Computed values

We ran MACE-MPA-0 (machine-learned potential) on Ag2TaAsO6 (R-3) and found that its formation energy per atom is -1.46 eV/atom.
When FeRhPtAl (Pmmm) (+1% uniaxial strain parallel to [010]) is calculated with GGA-PBEsol, the unit-cell parameter a is 3.364 Å, the unit-cell edge length b is 4.035 Å, the c is 3.990 Å, the mass density is 11.68 g cm⁻³, the average nearest-neighbor distance is 2.610 Å and the shortest Pt nearest-neighbour distance is 2.610 Å.
We ran PET-MAD-S 1.6 (machine-learned potential) on ZrPtGe (F-43m) (at a pressure of 6 GPa) and found that its mean atomic volume is 18.9 Å^3/atom. When ZrPtGe (Pnma) at ambient pressure is measured, the volume is 16.91 Å³/atom (295 K, diffraction).
When a sheet of PbI2 (+1% biaxial strain in its plane) is calculated with CHGNet 0.3.0 (machine-learned potential), the lowest zone-center optical phonon frequency (negative if imaginary) is 21.25 cm⁻¹.
When B20 MnSi (P213) is calculated with r²SCAN, the density of states N(E) averaged over approximately EF ± 0.2 eV is 0.390 states/eV per atom, the spin polarization near the Fermi level is -6.79 % and the maximum local spin moment is 2.161 μ_B. When it is measured, the ordered moment is 0.4 μB (B20, for Mn, approximate, helical ordered state).
When CdI2-type hafnium diselenide (+4.5% [11-20]/[0001] shear strain) is calculated with PBE+D3(BJ), the lowest zone-center optical phonon frequency (negative if imaginary) is 92.07 cm⁻¹.
When a freestanding sheet of Sn2PtS3Se3 is calculated with GGA-PBE (remark: doubtful), the electron affinity χ is 4.63 eV.
We ran LDA on tungsten diarsenide (I4/mmm) and found that its density of states N(E) averaged over approximately EF ± 0.2 eV is 0.805 states/eV per atom and its Fermi velocity averaged over the Fermi surface is 4.752 10⁵ m/s.
We ran GGA-PBEsol on WMo2CrN4 (P3m1) (-1.5% uniaxial strain along [0001]) and found that its calculated band gap Eg is 0.00 eV.
When AsNbO4 (Pna21) (+0.8% uniaxial strain parallel to [001]) is calculated with HSE06@PBE, the calculated band gap Eg is 4.45 eV.
When ZnAl7 (R-3m) is calculated with PET-MAD-S 1.6 (machine-learned potential), the G_VRH is 33.33 GPa, the E_Hill is 88.28 GPa, the elastic tensor component C11 is 130.2 GPa, the elastic tensor component C12 is 61.22 GPa, the elastic tensor component C13 is 59.15 GPa and the elastic tensor component C33 is 133.9 GPa.
When ordered Cd0.25Mg0.75O (Amm2) is calculated with GGA-PBEsol, the calculated smallest direct gap is 1.713 eV.
When ScTaSbP (P63mc) is calculated with MACE-MPA-0 (machine-learned potential), the mean atomic volume is 19.7 Å^3/atom.
We ran GGA-PBEsol on CoNiRu (Imm2) (on the lattice of CoNiCu) and found that its average nearest-neighbor distance is 2.456 Å and its mean Ru-site bond distance (CN = 12) is 2.474 Å.
We ran GGA-PBEsol on MoAl (Cmmm) and found that its B0 is 190 GPa.
We ran r²SCAN on ordered CdS0.75Se0.25 (C2/m) and found that its mass density is 6.157 g cm⁻³, its average nearest-neighbor distance is 2.723 Å, its unit-cell parameter a is 12.95 Å, its unit-cell edge length b is 3.905 Å, its c is 6.768 Å and its β (conventional cell) is 100.1 °.
When NaCuInS3 (Imm2) is calculated with r²SCAN (remark: doubtful: it includes the strain energy of another functional's geometry), the formation energy per atom is -0.53 eV/atom.
When Ti4C3N (Pm-3m) (+3% uniaxial strain along [001]) is calculated with GGA-PBEsol, the density of states N(E) averaged over approximately EF ± 0.2 eV is 0.225 states/eV per atom, the energy relative to the unstrained structure is 12.88 meV/atom and the uniaxial stress (+ tensile, − compressive) is 13.50 GPa.
When α-sodium aluminate is calculated with GGA-PBEsol, the elastic tensor component C33 is 252.4 GPa, the elastic tensor component C44 is 72.23 GPa, the Poisson's ratio νH in the Hill approximation is 0.205, the longitudinal wave speed cL in a polycrystal is 8.667 km s⁻¹, the S-wave velocity of the polycrystalline material is 5.281 km s⁻¹ and the Debye temperature derived from elastic moduli is 818.6 K.
When tetragonal CsO2 (I4/mmm) (-3.6% biaxial strain in the (001) plane) is calculated with PET-OMAD-S (machine-learned potential), the lowest zone-center optical phonon frequency (negative if imaginary) is 141.7 cm⁻¹.
When WSiC2 (P3m1) (+4.5% [11-20]/[1-100] shear strain) is calculated with PW91, the density of states N(E) averaged over approximately EF ± 0.2 eV is 0.374 states/eV per atom.
When PtCo2Ni (P3m1) (-0.8% uniaxial strain parallel to [1-100]) is calculated with PW91, the density of states N(E) averaged over approximately EF ± 0.2 eV is 0.899 states/eV per atom, the Fermi velocity averaged over the Fermi surface is 3.524 10⁵ m/s, the spin polarization near the Fermi level is -62.27 %, the maximum local spin moment is 1.795 μ_B, the energy relative to the unstrained structure is 0.753 meV/atom and the uniaxial stress (+ tensile, − compressive) is -2.483 GPa.
When NaBr2F (P4/mmm) is calculated with WC, the mh* (harmonic average over directions) is 1.158 m_e.
When a freestanding sheet of lead(II) oxide (biaxial strain ε∥ = +1%) is calculated with HSE06@PBE, the E_vac − E_VBM is 5.35 eV.